formula & space group & case & method & result & lab value \\
\hline
RaBaZr$_{2}$O$_{6}$ & Fm$\bar{3}$m & - & DFT-r2SCAN & heat of formation -3.56 eV/atom & - \\
CuSiO$_{3}$ & Pmma & - & r2SCAN+rVV10 & mass per unit volume 4.14 g/cc; energy relative to the most stable decomposition products 51 meV per atom; cohesive energy E$_{c}$ 5.60 eV/atom & - \\
K$_{4}$Li$_{3}$As$_{7}$Te$_{7}$O$_{42}$ & P3 & - & a learned potential, quasi-harmonic to first order, on a structure that the potential relaxed and DFT didn't & mean linear thermal expansivity at room temperature calculated with a machine-learned force field (MLFF) 7.8 ×10⁻⁶ K⁻¹; linear thermal expansivity α averaged over 300–1000 K with a machine-learned force field 9.0 ×10⁻⁶ K⁻¹; MLIP-predicted mode-averaged Gruneisen parameter at room temperature 0.31; MLIP-predicted isochoric thermal pressure coefficient at room temperature 0.64 MPa/K; α$_{a}$(300 K) from a machine-learned interatomic potential 4.4 ×10⁻⁶ K⁻¹; MLIP-predicted axial thermal expansion coefficient α$_{b}$ at room temperature 4.4 ×10⁻⁶ K⁻¹ & - \\
ScTiNi2Sn2 & R3m & - & DFT-r2SCAN & mass per unit volume 6.82 g/cc; energy relative to the most stable decomposition products 6 meV per atom; cohesive energy E$_{c}$ 4.70 eV/atom; density of states at the Fermi level 0.55 per eV per atom & - \\
ordered Hf$_{0.75}$Zr$_{0.25}$N & P$\bar{6}$m2 & ion: Cu, by: interstitial & the learned potential PET-MAD (on structures that it relaxed and DFT didn't) & ML-potential diffusion barrier for interstitial Cu 0.86 eV; 3D migration barrier of interstitial Cu (machine-learning potential) 1.91 eV & - \\
Fe$_{2}$GaO$_{4}$ & Imma & - & r2SCAN+U & mass per unit volume 5.48 g/cc; energy relative to the most stable decomposition products 15 meV per atom & - \\
Li$_{2}$O & Pnma & - & DFT-r2SCAN & V/N 7.6 Å³/atom & Li2O (Fm-3m): volume 8.23 Å³/atom (diffraction) \\
Cs$_{2}$SiAs$_{2}$ & Ibam & - & r2SCAN+rVV10 & V/N 35.0 Å³/atom & volume 35.06 Å³/atom (diffraction) \\
NpON & P4/nmm & - & DFT-r2SCAN & modulus of rigidity (G) 76 GPa; E 205 GPa & - \\
Cs$_{3}$As & Im$\bar{3}$ & - & r2SCAN+rVV10 & magnetic moment 0.00 μB/atom & - \\
Cu$_{3}$MoCl$_{6}$ & R$\bar{3}$ & - & r2SCAN+rVV10 & calculated bandgap 1.41 eV & - \\
RbAg$_{3}$O$_{2}$ & Cmme & - & DFT-r2SCAN & V/N 23.6 Å³/atom & - \\